D022 TaAl3 (I4/mmm) by MS2 → ΔHf -0.32 eV/atom; vs experimental value: formation enthalpy -26.1 kcal/mol (298 K)
α-alane (aluminum trihydride) by rVV10 → ΔHf -0.08 eV/atom; vs experimental value: formation enthalpy -11.4 kJ/mol (by calorimetry)
tetragonal strontium acetylide (I4/mmm) by rev-vdW-DF2 → ΔHf -0.06 eV/atom; vs experimental value: formation enthalpy -84.5 kJ/mol, or -0.292 eV/atom (tetragonal, 298 K)
rock-salt LaS (Fm-3m) by MS2 → ΔHf -2.30 eV/atom; vs experimental value: formation enthalpy -472.4 kJ/mol, or -2.448 eV/atom (cubic, 298 K)
Na3VB6O13 (P2_12_12_1) by rev-vdW-DF2 → ΔHf -2.48 eV/atom
Heusler Ru2MnSi (Fm-3m) by BLYP → ΔHf -0.31 eV/atom
helvite (Be3Mn4Si3O12S) by optB86b-vdW → ΔHf -2.36 eV/atom
kesterite CZGeSe by RPBE → ΔHf -0.33 eV/atom
K2Sn2S5 (C2/c) by vdW-DF3-opt2 → ΔHf -0.83 eV/atom
NaSi3BO8 (P-1) by MS2 → ΔHf -2.68 eV/atom
weissbergite (TlSbS2) (P-1) by LAK (remark: it relaxed far from the starting structure) → ΔHf -0.48 eV/atom
LaNi12B6 (Cmc2_1) by r2SCANh → ΔHf -0.39 eV/atom
stibnite diantimony trisulfide by BLYP (remark: it relaxed far from the starting structure) → ΔHf -0.24 eV/atom; vs experimental value: formation enthalpy -36 kcal/mol, or -0.312 eV/atom (298 K)
CsCl-type titanium nickelide by RPBE → ΔHf -0.35 eV/atom; vs experimental value: formation enthalpy -15.9 kcal/mol (CsCl type, 298 K)
cubic rubidium hexabromotellurate(IV) by B3LYP → ΔHf -1.12 eV/atom
CrF2 (chromous fluoride) (P2_1/c) by BEEF-vdW → ΔHf -2.45 eV/atom; vs experimental value: formation enthalpy -181 kcal/mol, or -2.616 eV/atom (single crystal, 298 K)
KAg2PS4 (I-42m) by HSE06+D3 → ΔHf -0.60 eV/atom
orthorhombic Ag2SO4 (Fddd) by HSE06+D3 → ΔHf -0.93 eV/atom; vs experimental value: formation enthalpy -716 kJ/mol (298.15 K, evaluated thermochemical table)
TlBiS2 (thallium bismuth disulfide) (R-3m) by BEEF-vdW → ΔHf -0.46 eV/atom
Ba6BiB3S12 (P2_1/c) by r2SCAN-L → ΔHf -1.61 eV/atom
Ba2YGaTe5 (Cmc2_1) by HSE06 → ΔHf -1.52 eV/atom
bixbyite diindium trioxide by BLYP → ΔHf -1.56 eV/atom; vs experimental value: formation enthalpy -923 kJ/mol
Au2HfAl (Fm-3m) by OFR2 → ΔHf -0.51 eV/atom
fluorite-type plumbous fluoride by r2SCAN0 → ΔHf -2.57 eV/atom; vs experimental value: formation enthalpy -675.99 kJ/mol (β, 298.15 K)